DFT results

r2SCAN meta-GGA run on C14 Laves phase Fe2Ti (remark: doubtful) finished: magnetic moment = 1.1 Bohr magnetons per atom
DFT (PBE) run on NbScCl8 in P2 (remark: doubtful) finished: me* = 3.28 m₀
DFT (PBE) run on zinc-blende ZnS in F-43m, -1.6% uniaxial strain along [001] finished: me* = 0.17 m₀; vs lab value: unstrained ZnS (zincblende, F-43m): electron mass 0.34 m_e (average mass at zone centre)
DFT (PBE) run on GeSi3 in P-4m2 finished: elastic Debye temperature θD = 519.9 K
PET-MAD-S 1.6 (machine-learned potential) run on CaSi6N8 in Imm2 finished: ΔHf = -1.3 eV per atom
DFT (PBE) run on Pb4S3Se in R-3m, -2.4% uniaxial deformation along [0001], cell otherwise fixed finished: calculated direct band gap = 0.371 eV
DFT (PBEsol) run on Th2SbN2 in I4/mmm, -1% isotropic strain within the (001) plane finished: calculated E_gap = 0.0 eV
GW (G0W0 from PBE) run on 2H-tungsten diselenide (remark: doubtful) finished: calculated E_gap = 1.4 eV; vs lab value: band gap 1.2 eV (indirect)
DFT (PBE) run on SrPbP in P-6m2, at 2 GPa finished: near-Fermi-level density of states (DOS, window half-width ≈ 0.2 eV) = 0.348 states/eV per atom, average electron speed at the Fermi level = 6.377 10⁵ m/s
DFT (PBEsol) run on Ni3PtGe2Si2 in Pm finished: atomic volume = 13 Å3/atom
PBE+D3(BJ) run on VWS2Se2 in P3m1 finished: ΔHf = -0.8 eV per atom
DFT (PBEsol) run on CuNi2Ru2 in C2/m, -2.4% isotropic strain within the (100) plane finished: unit cell dimension a = 8.569 Å, unit-cell edge length b = 2.519 Å, unit-cell edge length c = 6.097 Å, D_calc = 10.96 g/cc, average nearest-neighbor distance = 2.461 Å, shortest Ni nearest-neighbour distance = 2.427 Å
PBE+U run on RhEuBC in P41 finished: unit cell dimension a = 4.161 Å, unit-cell edge length c = 14.61 Å
DFT (PBEsol) run on CrLiNaO4 in Cmcm, +4.5% shear deformation between [001] and [100] finished: average nearest-neighbor distance = 1.788 Å, shortest Li nearest-neighbour distance = 1.974 Å, d_max from Li to its first coordination shell = 2.057 Å
PBE0@PBE run on Cd2ZnS2Se in I-4m2, -1% biaxial strain in the (001) plane finished: calculated direct band gap = 2.705 eV
SCAN run on CaNi2O4 in I41/a, +3.6% biaxial strain in the (001) plane finished: atomic volume = 11 Å3/atom
r2SCAN meta-GGA run on zinc-blende GaSb in F-43m finished: calculated direct band gap = 0.393 eV; vs lab value: band gap 0.72 eV (cubic, 300 K)
PBE+U run on NaAgMnF6 in P42nm finished: magnetic moment = 0.3 Bohr magnetons per atom
DFT (PBE) run on SiCO4 in P21, +1.6% isotropic strain within the (010) plane finished: ΔE vs. the undeformed cell = 2.625 meV atom⁻¹, mean in-plane stress σ∥ (positive = tensile) = 2.576 GPa
DFT (PBEsol) run on InGaAl2P4 in R3m, +1.5% uniaxial strain along [0001], other dimensions held finished: harmonic mean of the directional hole effective masses = 0.336 m₀, ΔE vs. the undeformed cell = 2.275 meV atom⁻¹, applied uniaxial stress (σ > 0 for tension) = 2.315 GPa
DFT (PBE) run on WNbS2Se2, 2D slab, biaxially strained in plane by +0.8% finished: near-Fermi-level density of states (DOS, window half-width ≈ 0.2 eV) = 0.500 states/eV per atom, ΔE vs. the undeformed cell = 1.593 meV atom⁻¹, average in-plane stress (tensile positive) = 1.108 N/m
DFT (PBE) run on ZnNi2Zr2Ge in Amm2, -1% [010] uniaxial strain finished: calculated E_gap = 0.0 eV
PBE+D3(BJ) run on sulfur (S) in P3121 finished: atomic volume = 24 Å3/atom; vs lab value: S (Fddd): volume 25.32 Å³/atom (diffraction)
DFT (PBEsol) run on HfGeSi2O8 in I-4m2, -2% isotropic strain within the (001) plane (remark: doubtful) finished: ΔE vs. the undeformed cell = 9.911 meV atom⁻¹